First-principles data

CsRbPtCl6 (space group No. 216) / PET-MAD-S 1.6 (machine-learned potential) / cell volume per atom: 29 Å^3/atom
CdPt3 (space group Pm-3m) / AM05 / cell volume per atom: 16 Å^3/atom
δ-tungsten mononitride, -0.8% uniaxial strain along [1-100] / SevenNet-0 (machine-learned potential) / cell volume per atom: 10 Å^3/atom [lab value: unstrained WN (P-6m2): volume 10.23 Å³/atom (diffraction)]
HfSn3S8 (space group P2/m), -0.5% biaxial strain in the (001) plane / PET-OMAD-S+D3(BJ) (machine-learned potential) / cell volume per atom: 21 Å^3/atom
rock-salt strontium sulphide (space group No. 225) / DFT (PBEsol) / cell volume per atom: 27 Å^3/atom [lab value: volume 27.26 Å³/atom (diffraction)]
RbKCl2 (space group P4/mmm) / PBE+SOC / cell volume per atom: 30 Å^3/atom
ordered Sn0.75Ge0.25O2 (space group No. 12) / MACE-MPA-0+D3(BJ) (machine-learned potential) / cell volume per atom: 12 Å^3/atom
TiPdSi4 (space group No. 166) / PET-OMat-S (machine-learned potential) / cell volume per atom: 16 Å^3/atom
ordered Ga0.25In0.75Sb (space group No. 38) / r2SCAN meta-GGA / cell volume per atom: 34 Å^3/atom
Si4CGe3 (space group No. 38) / PBE+D3(BJ) / cell volume per atom: 18 Å^3/atom
BiTiO3 (space group No. 160) / DFT (PBEsol) / cell volume per atom: 12 Å^3/atom
Li2CaZrO4 (space group P-3m1) / PBE+D3(BJ) / cell volume per atom: 13 Å^3/atom
ordered WSe1.75Te0.25 (space group No. 156) / GFN1-xTB (tight binding) / cell volume per atom: 19 Å^3/atom
Ba2Fe3AgO6 (space group No. 69) / PBE+U / cell volume per atom: 16 Å^3/atom
In4PN3 (space group No. 215) / DFT (PBE) / cell volume per atom: 18 Å^3/atom
In3GaSe3S (space group No. 156) / MACE-MPA-0+D3(BJ) (machine-learned potential) / cell volume per atom: 28 Å^3/atom
Ca3BaO (space group Pm-3m) / PBE+D3 / cell volume per atom: 30 Å^3/atom
ordered MgS0.5Se0.5 (space group No. 115), +3.6% biaxial strain in the (001) plane / DFT-LDA / cell volume per atom: 24 Å^3/atom
MnZnTiO4 (space group No. 74), +0.75% uniaxial strain along [001] / rigid-ion Morse (force field) / cell volume per atom: 11 Å^3/atom
SnSi4C2Ge3 (space group No. 8), +2% biaxial strain in the (001) plane / MACE-MPA-0 (machine-learned potential) / cell volume per atom: 18 Å^3/atom
GaAl2PN4 (space group Pmm2) / PBE+D3(BJ) / cell volume per atom: 12 Å^3/atom
L11 CoPt (space group No. 166), -1.5% uniaxial strain along [0001] / DFT (PBEsol) / cell volume per atom: 13 Å^3/atom [lab value: unstrained CoPt (P4/mmm): volume 13.34 Å³/atom (diffraction)]
Zn2GaAl3O8 (space group Cm), +2% uniaxial strain along [010] / MACE-MPA-0 (machine-learned potential) / cell volume per atom: 10 Å^3/atom
Mn2Fe5Ni (space group No. 38) / DFT (PBEsol) / cell volume per atom: 11 Å^3/atom
Li6NAs (space group No. 187) / DFT (PBEsol) / cell volume per atom: 12 Å^3/atom
Al3GaSb2As2 (space group No. 42) / MACE-MPA-0 (machine-learned potential) / cell volume per atom: 26 Å^3/atom
FeCo2Pt (space group No. 187) / DFT (PBEsol) / cell volume per atom: 12 Å^3/atom
Li2SbNbO6 (space group No. 148), -0.75% uniaxial strain along [0001] / DFT (PBEsol) / cell volume per atom: 10 Å^3/atom
β-beryllia, +1% biaxial strain in the (001) plane / DFT (PBEsol) / cell volume per atom: 7 Å^3/atom [lab value: unstrained BeO (P42/mnm): volume 6.97 Å³/atom (diffraction)]
Th2Ag (space group No. 140) / r2SCAN meta-GGA / cell volume per atom: 28 Å^3/atom [lab value: volume 28.06 Å³/atom (diffraction)]
MgHfO3 (magnesium hafnate) (space group No. 12) / MACE-MPA-0 (machine-learned potential) / cell volume per atom: 13 Å^3/atom
Hf3Ti6Fe4As (space group No. 194) / DFT (PBE) / cell volume per atom: 16 Å^3/atom